rMS-RPBEl run on CuTa2O6 (space group P-1), (001) surface, 17.8 Å film (remark: not the ground state) finished: IP = 5.04 eV
r2SCAN-L run on Zr3CoNiSi3 (space group Amm2, orthorhombic), Ni-site Au, on 1 of 6 sublattice sites finished: electronic DOS in a window of about ±0.4 eV centered on the Fermi energy = 0.669 states/eV per atom
WC run on RbAuI4O12 (space group C2), neutral I vacancy (site 2 of 2), 36-atom cell finished: calculated largest gap near E_F = 1.187 eV, calculated energy gap between occupied and unoccupied states = 1.187 eV [observed: undoped RbAuI4O12 (C2): band gap 2.5 eV]
HSE06 hybrid DFT run on Mg2CdZnSe4 (space group P3m1, trigonal), (11-20) surface plane, t_film = 8.3 Å finished: ⟨d_NN⟩ = 2.492 Å, film thickness t from the outermost nuclear positions = 6.886 Å, minimum nearest-neighbour distance = 2.392 Å
r2SCAN+rVV10 run on double perovskite Sr2FeMoO6 (space group I4/m, tetragonal) finished: electronic DOS in a window of about ±0.4 eV centered on the Fermi energy = 0.174 states/eV per atom, degree of spin polarisation around E_F = -98.99 %, maximum local spin moment = 3.856 Bohr magnetons
BLYP run on LiCa2RuO6 (space group P21/c, monoclinic) finished: electronic DOS in a window of about ±0.4 eV centered on the Fermi energy = 0.445 states/eV per atom, degree of spin polarisation around E_F = 41.51 %, maximum local spin moment = 0.616 Bohr magnetons
HSE06 hybrid DFT run on Sr4IrAu (space group P4/mmm, tetragonal), (101) surface plane, t_film = 12.7 Å finished: electronic DOS in a window of about ±0.2 eV centered on the Fermi energy = 0.382 states/eV per atom
GGA-PBEsol run on Ce2Ru2Al (space group Cmce, orthorhombic), (110) surface plane, t_film = 10.1 Å (remark: doubtful: the cells may differ in a second way, such as a distortion that only some of them made, so their differences needn't come from the stated change) finished: surface energy σ = 1.37 J/m2
GGA-PBEsol run on TaNb4Ge3 (space group I4/mcm) finished: electronic DOS in a window of about ±0.4 eV centered on the Fermi energy = 0.539 states/eV per atom, polycrystalline shear modulus in the Voigt-Reuss-Hill approximation = 106.4 GPa, Hill-averaged Young's modulus = 270.5 GPa, elastic stiffness constant C11 = 385.0 GPa, elastic stiffness constant C12 = 127.1 GPa, elastic stiffness constant C13 = 105.9 GPa
BEEF-vdW run on InSn (space group I41/amd, tetragonal) finished: Fermi velocity averaged over the Fermi surface = 11.81 10⁵ m/s
r2SCAN meta-GGA run on Cu2MnGeS4 (space group Pmn21), neutral Ge vacancy, 32-atom cell finished: mean outward relaxation of the nearest neighbours around the defect = 0.047 Å, greatest distance moved by any host atom = 0.121 Å
PBEsol+D3 run on In3Ga4P5As2 (space group Cm, monoclinic) finished: calculated largest gap near E_F = 0.243 eV, calculated energy gap between occupied and unoccupied states = 0.243 eV
DFT-LDA run on Mg2Pt5Sb (space group Pbam, orthorhombic) finished: electronic DOS in a window of about ±0.4 eV centered on the Fermi energy = 0.368 states/eV per atom
HISS run on Y5NiAu4 (space group P4/mmm, tetragonal) finished: calculated VBM–CBM gap = 0.00 eV
r2SCAN meta-GGA run on SrIn4Ga3 (space group P4/mmm, tetragonal), neutral vacancy on the Sr sublattice, 32 atoms per supercell, pure elements as reference finished: defect formation energy = 2.13 eV
GGA-PBEsol run on Ga4Al2P3As3 (space group P-4m2, tetragonal), Ga-site Sn (site 1 of 2), on 1 of 16 sublattice sites (remark: doubtful) finished: substitutional energy = 1.49 eV